compound; space group; case; measured; functional; remark; result
Sc2SeTe2; -; two-dimensional structure; -; PET-OMat-S (machine-learned potential); -; formation enthalpy -1.33 eV per atom
Mn; Fm-3m; at 6 GPa; -; LDA; -; "average DOS within approximately ±0.2 eV of the Fermi level 1.363 states/eV per atom; avg. Fermi velocity vF 4.389 10⁵ m/s"
lithium formate monohydrate (LiCH3O3); -; -; -; MACE-MPA-0+D3(BJ) (machine-learned potential); -; formation enthalpy -1.42 eV per atom
monoclinic In2GaAlN4 (indium gallium aluminum nitride); #6; -; -; rVV10; doubtful: it includes the strain energy of another functional's geometry; formation enthalpy -0.39 eV per atom
monoclinic Zr2PtNiSi4 (zirconium platinum nickel silicide); #6; (001) biaxial strain, ε∥ = +2%, ε⊥ = 0; -; LDA; -; computed band gap Eg 0.00 eV
rhombohedral Mg2TiSiO6; #146; pressurized to 9 GPa; -; r2SCAN+rVV10; -; average volume per atom 9.0 Å³/atom
hexagonal Nb5MoN6 (niobium molybdenum nitride); #187; +0.8% biaxial strain parallel to (0001); -; PBEsol; -; "unit cell dimension a 2.949 angstrom; c-axis lattice parameter 16.99 angstrom; ρ_calc 8.367 g cm⁻³; average nearest-neighbor distance 2.209 angstrom; d_min(N–first shell) 2.184 angstrom; maximum first-shell N–neighbour separation r_max 2.225 angstrom"
monoclinic Y2TaPO8; #8; -; -; LDA; doubtful: it includes the strain energy of another functional's geometry; formation enthalpy -3.33 eV per atom
hexagonal Cd-In compound CdIn; #187; -; -; r²SCAN; -; "average DOS within approximately ±0.2 eV of the Fermi level 0.405 states/eV per atom; avg. Fermi velocity vF 13.93 10⁵ m/s"
monoclinic Tl2V4O9 (thallium vanadium oxide); #12; -; -; PBE+U; -; maximum spin magnetic moment on a single atom 1.100 Bohr magnetons
hexagonal SnC (tin carbide); #186; -; -; PBE; -; average volume per atom 16.4 Å³/atom
rhombohedral CsBiF6 (cesium bismuth fluoride); #148; -; a = 7.93, c = 8.274 Å (diffraction); PBE; doubtful; unit cell dimension a 8.307 angstrom
cubic Hf3P4 (hafnium phosphide); #220; -; -; PBE; -; computed band gap Eg 0.00 eV
In5Ga2Sb7; R3m; -; -; PBE; -; formation enthalpy -0.12 eV per atom
monoclinic Ge2SiN4; #11; -; -; PBE+D3(BJ); -; computed band gap Eg 2.96 eV
Hf4ZrN5; Immm; +1.5% biaxial strain in the (001) plane, other dimensions held; -; PBEsol; -; "average DOS within approximately ±0.2 eV of the Fermi level 0.293 states/eV per atom; strain-induced change in total energy 10.07 meV/atom; average in-plane stress (tensile positive) 9.376 GPa"